YbAuIn2 (Cmcm): theory against experiment

Volume: calculated: PBEsol 22.6 Å³/atom; HSE06 23.88 Å³/atom; rMS-RPBEl 23.21 Å³/atom; PET-OMat-S (machine-learned potential) 23.03 Å³/atom; MACE-MPA-0 (machine-learned potential) 24.14 Å³/atom; r2SCAN 23.18 Å³/atom; r2SCAN+SOC 22.93 Å³/atom; PBE 24.05 Å³/atom | lab: 23.16 Å³/atom (diffraction)